LiAgC2 (P-6m2)
functional: PBEsol+D3(BJ)
V/N: 15.3 A^3/atom

CuCoSnS4 (Imma)
functional: PET-OMat-S (machine-learned potential)
VRH shear modulus G: 42.83 GPa
Young's modulus (Voigt–Reuss–Hill average): 110.1 GPa
Poisson's ratio (Hill): 0.285
polycrystalline longitudinal sound velocity: 5.433 km/s
polycrystalline transverse sound velocity: 2.977 km/s
elastic-constant Debye temperature TD: 376.1 K

Ti6ZnSn (P4/mmm, No. 123), +0.75% (001) biaxial strain
functional: DFT-PBEsol
calculated bandgap: 0.00 eV

PuSi2 (I41/amd)
functional: HISS
remark: not the ground state
density of electronic states g(E) within roughly 0.2 eV on either side of the Fermi level: 0.416 states/eV per atom
electron spin polarization in an energy window around EF: -2.45 %
largest on-site spin moment: 4.702 μB

1T-TiSe2, uniaxially strained by -0.75% along [11-20]
functional: r2SCAN+D3(BJ)
cell parameter a: 3.535 angstrom
lattice parameter c: 6.039 angstrom
crystal density: 5.253 g cm⁻³
mean NN distance: 2.542 angstrom
shortest Se nearest-neighbour distance: 2.542 angstrom
longest Se bond length in the first coordination shell: 2.548 angstrom
lab value: unstrained TiSe2 (P-3m1): a = 3.536, c = 6.021 Å (powder X-ray diffraction); unstrained TiSe2 (hexagonal, P-3m1): density = 5.26 g/cm³

Sc4AsTeSe3 (P-1, No. 2), P-1 site ordering, fraction of unlike pairs = 44%
functional: PET-OMAD-S (machine-learned potential)
VRH shear modulus G: 40.46 GPa
Young's modulus (Voigt–Reuss–Hill average): 99.14 GPa
frequency of the highest optical mode at Γ in the computed cell: 269.9 cm-1
total energy with respect to the Cm-ordered phase: -8.089 meV/atom
Poisson's ratio (Hill): 0.225
polycrystalline longitudinal sound velocity: 4.749 km/s

Y2SeH4 (R-3m)
functional: DFT (LDA)
calculated direct band gap: 1.049 eV

LaCuGa3 (I4mm, No. 107), uniaxially strained by +1% along [110]
functional: TPSS
density of electronic states g(E) within roughly 0.2 eV on either side of the Fermi level: 0.334 states/eV per atom

CuFeBi (P4/nmm, No. 129), uniaxially strained by +0.8% along [001]
functional: DFT (LDA)
V/N: 16.2 A^3/atom

Zr2TiV6Mn3 (Immm), +1% uniaxial strain along [001]
functional: DFT (r2SCAN)
longest V bond length in the first coordination shell: 3.168 angstrom
average lateral strain: -0.306 %

BaSrAu3Al4As (Pmm2)
functional: hybrid DFT (HSE06)
calculated bandgap: 0.00 eV

AgAlSiTe4 (I-4, No. 82)
functional: hybrid DFT (HSE06)
calculated bandgap: 1.97 eV

Na2PtF6 (P-3m1, No. 164)
functional: DFT-PBEsol
crystal density: 5.245 g cm⁻³
mean NN distance: 2.087 angstrom
cell parameter a: 5.612 angstrom
lattice parameter c: 4.121 angstrom
mean bond length between the Na site and its 12 nearest neighbours: 2.694 angstrom

Pb6CdTe7 (I4/mmm, No. 139)
functional: PET-OMat-S (machine-learned potential)
elastic modulus C44: 9.51 GPa
Poisson's ratio (Hill): 0.299
polycrystalline longitudinal sound velocity: 2.813 km/s
polycrystalline transverse sound velocity: 1.506 km/s
elastic-constant Debye temperature TD: 153.7 K

BaAgAlF6 (P312, No. 149), under an applied pressure of 1.5 GPa
functional: DFT (r2SCAN)
remark: doubtful
hole eff. mass (directional harmonic avg.): 8.553 m_e

KLi2LaBi2 (P-3m1, No. 164)
functional: DFT-PBEsol
E_form: -0.71 eV atom⁻¹

Bi2Ge2O7 (C2/m)
functional: DFT (r2SCAN)
strong optical absorption onset E_onset at 10 μm⁻¹: 3.994 eV
reflectivity at 589 nm: 13.88 %
n(589 nm): 2.187
absorption index k at 589 nm: 0.000
n(193 nm): 2.125
absorption index k at 193 nm: 1.332

Mg3ErTe4 (Cmmm, No. 65)
functional: DFT-PBEsol
net magnetic moment μ: 0.29 μ_B/atom

WPt4SSe9 (P3m1, No. 156)
functional: r2SCAN+rVV10
crystal density: 8.780 g cm⁻³
mean NN distance: 2.504 angstrom
cell parameter a: 3.650 angstrom
lattice parameter c: 27.98 angstrom
mean bond length between the W site and its 6 nearest neighbours: 2.542 angstrom

Zr2Ru3CoSi2Ge (Amm2, No. 38)
functional: WC
density of electronic states g(E) within roughly 0.2 eV on either side of the Fermi level: 0.606 states/eV per atom

LaYScAlO6 (R3, No. 146), uniaxially strained by -1.5% along [11-20]
functional: r2SCAN+rVV10
remark: doubtful
hole eff. mass (directional harmonic avg.): 1.832 m_e

Mn3Co2 (C2/c, No. 15)
functional: MEAM (force field)
remark: without LO-TO splitting
highest Γ-point phonon frequency: 253 cm-1

Gd2Sc2O (P4/mmm, No. 123), under an applied pressure of 8 GPa
functional: DFT (LDA)
density of electronic states g(E) within roughly 0.2 eV on either side of the Fermi level: 0.907 states/eV per atom
electron spin polarization in an energy window around EF: -12.79 %
largest on-site spin moment: 6.905 μB

Al3B2P5 (I-4m2, No. 119)
functional: SCAN
electron band mass: 0.36 m_e